DFT results

With PBEsol, we obtain for the (001) surface plane of B20 cobalt monosilicide in P2₁3, No. 198 (11.0 Å film) a specific surface energy of 2.26 J/m^2.
With PBE, we obtain for the v(Ca) (q = 0) defect in CaNi₂Si₂ in I4/mmm, No. 139 (25-atom cell, from the pure elements) a defect formation enthalpy ΔHf of 3.45 eV.
With PBE, we obtain for K₃B₂Nb₃O₁₂ in P6̄2m, No. 189 a unit cell dimension a of 8.893 Å and a c-axis length of 3.931 Å. In experiments on it, a = 8.779, c = 3.983 Å (diffraction).
With PBE, we obtain for In₄Sn₃Pb in I4̄2m, No. 121 a density of electronic states g(E) within roughly 0.4 eV on either side of the Fermi level of 0.546 states/eV per atom.
With PBE, we obtain for the (100) surface plane of BiSi₂NbO₈ in I4̄m2, No. 119 (3.4 Å film) an electron affinity χ of 5.31 eV.
Calculations on the (11-20) surface of δ-WN in P-6m2 (5.7 Å film) with PBEsol yield a specific surface energy of 2.05 J/m^2.
With LDA, we obtain for the (001) surface plane of orthorhombic nickel monosilicide in Pnma, No. 62 (5.6 Å film) a work function of 4.38 eV. In experiments on NiSi (Pnma), the work function is 4.82 eV.
Calculations on LaCuCoGe₂ in I4̄m2, No. 119 with PBEsol yield a magnetic moment per atom of 0.19 μ_B/atom.